DFT results

PBEsol gives TiW4 in Fmmm an atomic volume of 15.7 Å3/atom.
PBEsol gives Ho2CN2O2 in P-3m1 (at 5 gigapascals) an atomic volume of 13.1 Å3/atom.
mBEEF predicts that SrCrPO2 in P4/mmm (at 4 gigapascals) has an atomic volume of 13.7 Å3/atom.
PBEsol predicts that Pt3AuSi6 in R-3m has an atomic volume of 16.3 Å3/atom.
AM05 predicts that InGa3N4 in R3m has an atomic volume of 12.6 Å3/atom.
PBEsol gives TaVAl6 in P4/mmm an atomic volume of 15.0 Å3/atom.
PET-OMat-S (machine-learned potential) gives SrMg2Hg2 in I4/mmm an atomic volume of 27.1 Å3/atom.
BEEF-vdW predicts that Li2HgSnS2Se2 in Fmm2 has an atomic volume of 25.4 Å3/atom.
PBEsol gives Li2HgGeTe2S2 in C2 an atomic volume of 25.5 Å3/atom.
r2SCAN predicts that La6Sn3N2 in I4/mmm has an atomic volume of 29.9 Å3/atom.
GFN1-xTB (tight binding) gives Ge2Si2C in Imm2 (at 4 gigapascals) an atomic volume of 17.8 Å3/atom.
HSE06 predicts that Mg5ZnSSe5 in R3 has an atomic volume of 25.1 Å3/atom.
r2SCAN gives Ca3ZnTaNbO9 in P3m1 an atomic volume of 12.7 Å3/atom.
LDA gives ZnPbTi4N2 in P-6m2 (under biaxial strain of +0.8% in the (0001) plane) an atomic volume of 13.6 Å3/atom.
PBEsol gives Ca5Au4Mg in P4/mmm ([001] axis strained uniaxially by +2.4%) an atomic volume of 24.4 Å3/atom.
HSE06 predicts that Cd4ZnHgSe6 in P1 has an atomic volume of 28.0 Å3/atom.
SevenNet-0 (machine-learned potential) gives inverse Heusler Mn2CoGe in F-43m an atomic volume of 11.8 Å3/atom.
r2SCAN predicts that MgHf2Ni4Al in P-3m1 has an atomic volume of 14.5 Å3/atom.
PBEsol gives Sc3FeSe6 in R-3 an atomic volume of 22.4 Å3/atom.
PET-OMat-S+D3(BJ) (machine-learned potential) predicts that AgLiIn2Te4 in I-4 has an atomic volume of 32.7 Å3/atom.
MACE-MPA-0 (machine-learned potential) predicts that MgZnGeSiAs4 in I-4 ([110] axis strained uniaxially by -1.2%) has an atomic volume of 23.8 Å3/atom.
r²SCAN+rVV10 gives VCoSi in F-43m an atomic volume of 12.9 Å3/atom. Experiment gives VCoSi (Pnma) a volume of 12.23 Å³/atom (293 K, diffraction).
PBEsol predicts that TiPtGe2 in Pmc2_1 ([010] axis strained uniaxially by +3%) has an atomic volume of 16.2 Å3/atom.
GAM predicts that HgGaSe2 in I4/mcm (at 4 gigapascals) has an atomic volume of 25.0 Å3/atom.
r2SCAN gives SnHg3STe3 in P3m1 an atomic volume of 34.0 Å3/atom.
HSE06 gives alpha-TeO2 ([001] axis strained uniaxially by -1%) an atomic volume of 15.0 Å3/atom. Experiment gives unstrained TeO2 (P41212) a volume of 14.66 Å³/atom (diffraction).
SOGGA gives La3AuN3 in P4/mmm ([100] axis strained uniaxially by +0.75%) an atomic volume of 17.8 Å3/atom.
r2SCAN predicts that IrWO4 in I41md (+0.8% uniaxial strain along [100]) has an atomic volume of 11.2 Å3/atom.
r2SCAN predicts that ZnHg3S2Se2 in Fmm2 has an atomic volume of 26.0 Å3/atom.
r2SCAN gives 4H-Si in P6_3/mmc an atomic volume of 20.1 Å3/atom. When Si (Fd-3m) is measured, the volume is 20.02 Å³/atom (298 K, diffraction).
HSE06 gives CdGa2O4 spinel (at 4 gigapascals) an atomic volume of 11.2 Å3/atom.
SOGGA predicts that TiVB6 in Cm has an atomic volume of 7.9 Å3/atom.